Simulation summary

- Ti4Mg3 (P6/mmm, No. 191), in the unit cell of Ti4Al3: r2SCAN (remark: without LO-TO splitting) top optical phonon 539 cm⁻¹
- CaZnOS (P63mc, No. 186), uniaxially strained by +1.5% along [11-20], zero transverse strain: PBEsol (remark: without LO-TO splitting) top optical phonon 597 cm⁻¹
- InAlAsSb (P2221, No. 17): LDA (remark: without LO-TO splitting) top optical phonon 330 cm⁻¹
- vacancy-ordered double perovskite Cs2SnBr6 (Fm-3m): r2SCAN (remark: without LO-TO splitting) top optical phonon 207 cm⁻¹ [experiment: highest zone-centre phonon = 222 cm⁻¹ (298 K, nu3 (t1u) mode)]
- spinel MgIn2Se4: PBEsol (remark: without LO-TO splitting) top optical phonon 256 cm⁻¹
- PbSiO3 (Pm-3m), -3% biaxial strain in the (001) plane: PBEsol (remark: without LO-TO splitting) top optical phonon 653 cm⁻¹
- Cr3Si (Fm-3m, No. 225): PBEsol (remark: without LO-TO splitting) top optical phonon 389 cm⁻¹
- Co2GaGe2 (P-3m1, No. 164): PBEsol (remark: without LO-TO splitting) top optical phonon 307 cm⁻¹
- Zn2GaPN4 (I-4), +3% biaxial strain in the (001) plane, other dimensions held: PET-MAD-S 1.6 (machine-learned potential) (remark: without LO-TO splitting) top optical phonon 814 cm⁻¹
- MgAu2F8 (C2/m), -4.5% biaxial strain in the (001) plane: SevenNet-l3i5+D3(BJ) (machine-learned potential) (remark: without LO-TO splitting) top optical phonon 642 cm⁻¹
- MgZn2Se3 (P63mc): PET-MAD-S 1.6 (machine-learned potential) (remark: without LO-TO splitting) top optical phonon 337 cm⁻¹
- GaAs, +4.5% [001]/[110] shear strain: r2SCAN (remark: without LO-TO splitting) top optical phonon 272 cm⁻¹ [experiment: unstrained GaAs (F-43m): highest zone-centre phonon = 269 cm⁻¹ (far-infrared ellipsometry)]
- Hg2Zn3STe4 (R3m): PET-OMAD-S+D3(BJ) (machine-learned potential) (remark: without LO-TO splitting) top optical phonon 311 cm⁻¹
- Ba2CaS3 (P-3m1, No. 164): PBEsol (remark: without LO-TO splitting) top optical phonon 270 cm⁻¹
- CuO (P42/mmc, No. 131), uniaxially strained by -2.4% along [100], zero transverse strain: WC (remark: without LO-TO splitting) top optical phonon 560 cm⁻¹ [experiment: unstrained CuO (monoclinic (tenorite), C2/c): highest zone-centre phonon = 625 cm⁻¹ (powder, 300 K, Raman spectroscopy)]
- wurtzite MgTe (P63mc), -3% uniaxial strain along [11-20], other dimensions held: HSE06 (remark: without LO-TO splitting) top optical phonon 276 cm⁻¹
- Mg4ZnSe5 (R3m): PET-MAD-S 1.6 (machine-learned potential) (remark: without LO-TO splitting) top optical phonon 335 cm⁻¹
- LiTiRhPb (F-43m, No. 216): r2SCAN (remark: without LO-TO splitting) top optical phonon 380 cm⁻¹
- LuWN3 (Ama2, No. 40): PBEsol (remark: without LO-TO splitting) top optical phonon 930 cm⁻¹
- MgYScHfO6 (R3), -3.6% biaxial strain in the (0001) plane, other dimensions held: r2SCAN (remark: without LO-TO splitting) top optical phonon 739 cm⁻¹
- FrOsF6 (R-3): PBEsol (remark: without LO-TO splitting) top optical phonon 663 cm⁻¹
- tetragonal SrCuO2, +0.75% uniaxial strain parallel to [100]: HSEsol (remark: without LO-TO splitting) top optical phonon 547 cm⁻¹ [experiment: unstrained SrCuO2 (Cmcm): highest zone-centre phonon = 580 cm⁻¹ (single crystal, polarized far-infrared reflectivity fit)]
- MgIn2GeN4 (I-42m), on the lattice of MgIn2SnN4: r2SCAN (remark: without LO-TO splitting) top optical phonon 623 cm⁻¹
- Cs2KCo3Se6 (C2/m, No. 12), (100) biaxial strain, ε = -2.4%: r2SCAN (remark: without LO-TO splitting) top optical phonon 275 cm⁻¹